Simulation summary

* Nb2CoAl4 (space group Cm): PET-OMat-S (machine-learned potential) bulk modulus K 125 GPa
* Hf2Al2BaO8 (space group P-3, No. 147), lattice parameters set to BaAl2Ti2O8 values: HSE06 computed band-gap energy 5.86 eV
* CuVTe2 (space group P21/m, No. 11): PBEsol mean density of states in a window of roughly ±0.2 eV centred on EF 0.281 states/eV per atom, spin polarization ratio near the Fermi energy 34.04 %, maximum atom-resolved spin moment 1.881 Bohr magnetons
* K4Na2AsBi (space group P-6m2, No. 187): PBEsol cell parameter a 5.502 Å, lattice parameter c 10.74 Å, mass per unit volume 2.869 g/cm3, avg. NN distance rNN 3.307 Å
* Ag2Sb2MnSe6 (space group C2/m): r²SCAN mean density of states in a window of roughly ±0.4 eV centred on EF 0.384 states/eV per atom, spin polarization ratio near the Fermi energy 35.08 %, shear modulus (VRH average) 21.09 GPa, Young's modulus (Voigt–Reuss–Hill average) 55.26 GPa, maximum atom-resolved spin moment 4.289 Bohr magnetons, Poisson's ratio (Voigt–Reuss–Hill average) 0.310
* MnS6F2 (space group C2/m), -3.6% biaxial strain in the (010) plane: HSE06 net spin moment 0.56 μB/atom
* TaNi4Al5 (space group P4/mmm), +1% biaxial strain in the (001) plane: r²SCAN cell parameter a 2.894 Å, lattice parameter c 15.23 Å, mass per unit volume 7.170 g/cm3, avg. NN distance rNN 2.516 Å, shortest Ni–neighbor distance in the first coordination shell 2.470 Å, distance from nickel to the furthest atom in its first coordination sphere 2.489 Å
* Mo2Co3 (space group R-3m): PBEsol+DMFT maximum long-time d-shell magnetic moment in the paramagnetic phase 1.097 Bohr magnetons, maximum equal-time d-shell moment 1.802 Bohr magnetons, ratio of the quasiparticle effective mass to the band mass 2.495
* LaAsO4 (space group I41/amd, No. 141): DD-r²SCANH computed band-gap energy 7.48 eV
* ZnGa2S2TeSe (space group P1), +0.8% uniaxial strain along [001]: r²SCAN computed min. direct gap 2.000 eV
* TiPbZnMgO6 (space group R3, No. 146), lattice parameters set to MgZnPbMnO6 values: r²SCAN avg. NN distance rNN 1.954 Å, mean Ti-site bond distance (CN = 6) 1.979 Å
* zircon-type VScO4 (space group I41/amd, No. 141), ε_[001] = -2.4%, uniaxial: HSE06 computed min. direct gap 4.345 eV, median energy of optical excitations 8.653 eV, elastic strain energy 5.879 meV atom⁻¹, uniaxial stress (+ tensile, − compressive) -6.771 GPa [expt.: unstrained VScO4 (I41/amd): optical gap 3.49 eV (77 K, lowest band of the luminescence excitation spectrum)]